DFT results

HfSnTe2 (#99) by BEEF-vdW -> average volume per atom 28 Å^3/atom
CdZn2Te3 (Cmc21) by HSE06 -> average volume per atom 31 Å^3/atom
Zr2Sn3PtSe6Te6 (#8) by r2SCAN+D3(BJ) -> average volume per atom 28 Å^3/atom
CsSnSe3 (#2) by PBEsol -> average volume per atom 35 Å^3/atom
RbSbS2 (#2) by HSE06 -> average volume per atom 31 Å^3/atom; vs experiment: RbSbS2 (P1): volume 29.52 Å³/atom (diffraction)
KTaO3 (#148) by r2SCAN -> average volume per atom 15 Å^3/atom; vs experiment: KTaO3 (Pm-3m): volume 12.69 Å³/atom (298 K, diffraction)
GdGaO3 (#12) by PBEsol -> average volume per atom 13 Å^3/atom
La6AuIn2 (#189) by HSE06 -> average volume per atom 33 Å^3/atom